First-principles data

r²SCAN+rVV10 predicts that WMoSSe$_{3}$ (P3m1) (remark: doubtful: it includes the strain energy of another functional's geometry) has an E$_{f}$ of -0.74 eV per atom. HSE06@PBE gives AsS (C2/c) a computed E$_{g}$ (direct) of 2.450 eV. MACE-MPA-0 (machine-learned potential) predicts that YGa$_{2}$AlAs$_{4}$ (Pm) (remark: without LO-TO splitting) has a highest optical phonon frequency at Γ of 309 cm⁻¹. LDA predicts that CsRbSc$_{2}$Se$_{4}$ (C2/m) (under uniaxial strain of -1.5% in the [001] direction, other dimensions fixed) has a hole effective mass m$_{h}$* harmonically averaged over directions of 0.365 m₀. In experiments on Ba2BiSbO6 (R-3), the volume is 15.66 Å³/atom (diffraction). MACE-MPA-0 (machine-learned potential) gives Ba2BiSbO6 (R-3) a volume per atom of 16.3 Å³ per atom. GLLB-SC predicts that ordered ZrBr$_{2.5}$Cl$_{1.5}$ (P1) (+2.4% biaxial strain parallel to (010), zero out-of-plane strain) (remark: doubtful) has an electron band mass of 4.18 m₀. LDA gives MgAgB2 (P-6m2) (at 6 GPa) an electronic density of states near the Fermi level (within about 0.2 eV) of 0.292 states/eV per atom and a mean Fermi velocity ⟨v$_{F}$⟩ of 7.676 10⁵ m/s. LDA gives ZrNbMo2N4 (P2/m) (+1.5% biaxial strain in the (001) plane) an electronic density of states near the Fermi level (within about 0.2 eV) of 0.342 states/eV per atom. PBE gives HfZrSi$_{2}$O$_{8}$ (P$\bar{4}$m2) a calculated density of 5.997 g/cm^3, a nearest-neighbor distance averaged over all atoms of 1.881 Å, an a-axis length of 3.329 Å, a c of 11.34 Å and an average Si-site bond length (4 nearest neighbors) of 1.814 Å. PBEsol predicts that a nanosheet of GaTe (uniaxial strain ε$_{yy}$ = +2%, y in-plane and ⊥ shortest lattice vector) has an a-axis length of 4.091 Å, a unit-cell edge length b of 23.82 Å, a nearest-neighbor distance averaged over all atoms of 2.545 Å, a distance between the outermost atomic planes of 5.355 Å, a shortest bond length from Ga to its first coordination sphere of 2.418 Å and a largest Ga–ligand distance in the first coordination shell of 2.691 Å. Measurements on YVO3 (Pnma) find an ordered moment of 1.72 μB (low-temperature perovskite phase (below 75 K), single crystal, for V, neutron diffraction magnetic refinement). PBEsol predicts that YVO3 (Pnma) (started as P21/c) has an electronic density of states near the Fermi level (within about 0.4 eV) of 0.477 states/eV per atom, a DOS spin polarization near E$_{F}$ of 97.20 %, a maximum local spin moment of 1.769 μB and an energy per atom referenced to the Pnma structure of 0.00 meV per atom. Tersoff (force field) predicts that GeSi5 (Imm2) (+2.4% shear strain between [100] and [001]) has a strain energy per atom of 2.540 meV per atom and a σ$_{shear}$ of 1.663 GPa. PBE gives Na$_{4}$PtO$_{4}$ (I4/m) a bulk modulus B of 44 GPa. PET-OMAD-S+D3(BJ) (machine-learned potential) predicts that Ga$_{2}$AlAs$_{3}$ (I$\bar{4}$m2) has a volume per atom of 22.1 Å³ per atom. PBEsol predicts that HfZr$_{2}$TiN$_{4}$ (Pmm2) has an E$_{f}$ of -1.94 eV per atom. rigid-ion Morse (force field) predicts that MgCo$_{3}$O$_{4}$ (Pm) (remark: without LO-TO splitting) has a highest optical phonon frequency at Γ of 610 cm⁻¹. PBE+D3(BJ) predicts that Ca2MgZn3O6 (R3) (-3% biaxial strain in the (0001) plane, other dimensions held) has an electron band mass of 0.27 m₀. PBE gives PtNi$_{2}$ (I4/mmm) (at the lattice parameters of PtCu$_{2}$) an electronic density of states near the Fermi level (within about 0.2 eV) of 1.555 states/eV per atom, a mean Fermi velocity ⟨v$_{F}$⟩ of 2.668 10⁵ m/s, a DOS spin polarization near E$_{F}$ of -66.55 %, a maximum local spin moment of 0.721 μB, a free-carrier plasma energy averaged over all directions of 6.193 eV and a Drude ħω_p (ab-plane component) of 6.335 eV. PET-OMat-S (machine-learned potential) gives Ga5As4Sb (Cm) (-1.5% uniaxial strain along [010]) a volume per atom of 24.8 Å³ per atom. PBE+D3(BJ) gives IrCuAs$_{2}$I$_{2}$ (P2$_{1}$/c) an electronic density of states near the Fermi level (within about 0.4 eV) of 0.490 states/eV per atom. LDA predicts that O3-NaCoO2 (R-3m) (-4.5% uniaxial strain along [0001], other dimensions held) has a computed E$_{g}$ (direct) of 0.872 eV. PBEsol gives Ru$_{2}$Ni (P4/nmm) a computed band gap of 0.00 eV. PBE predicts that ordered Cd$_{0.25}$Mg$_{0.75}$O (Cm) has an a-axis length of 12.23 Å, a unit-cell edge length b of 3.376 Å, a c of 5.875 Å, a calculated density of 3.880 g/cm^3, a nearest-neighbor distance averaged over all atoms of 2.017 Å and a lattice parameter β (conventional cell) of 118.4 deg. LDA gives CoCu3 (Fm-3m) (remark: doubtful) a volume per atom of 10.7 Å³ per atom. PBE0@PBE gives ordered AlSe$_{0.125}$S$_{0.875}$ (P3m1) (at 0.5 GPa) a computed E$_{g}$ (direct) of 3.784 eV. PET-MAD-S 1.6 (machine-learned potential) gives Sc$_{2}$InGaO$_{6}$ (P$\bar{3}$m1) ([11$\bar{2}$0] axis strained uniaxially by +1.5%) a strain energy per atom of 0.483 meV per atom and a uniaxial stress σ (positive in tension) of 0.768 GPa. Experimentally, unstrained TiCu (P4/nmm) has a volume of 14.22 Å³/atom (diffraction). PET-OMAD-S (machine-learned potential) gives γ-TiCu (P4/nmm) (ε$_{biax}$ = +1.5% in the (001) plane) a volume per atom of 14.0 Å³ per atom. PBEsol predicts that CuZr (Pm-3m) has a mean Fermi velocity ⟨v$_{F}$⟩ of 2.975 10⁵ m/s. PET-OMat-S (machine-learned potential) predicts that CrHg$_{6}$ (Fm$\bar{3}$m) has an E$_{f}$ of 0.22 eV per atom. As measured, BiInO3 (Pna21) has a volume of 13.99 Å³/atom (diffraction). PBEsol gives BiInO$_{3}$ (R32) a volume per atom of 14.6 Å³ per atom. PBEsol gives ordered Sc$_{0.5}$In$_{0.5}$N (P4/mmm) an electron band mass of 0.12 m₀. MACE-MPA-0+D3(BJ) (machine-learned potential) predicts that ScYAl$_{2}$O$_{6}$ (Imm2) has a volume per atom of 9.9 Å³ per atom.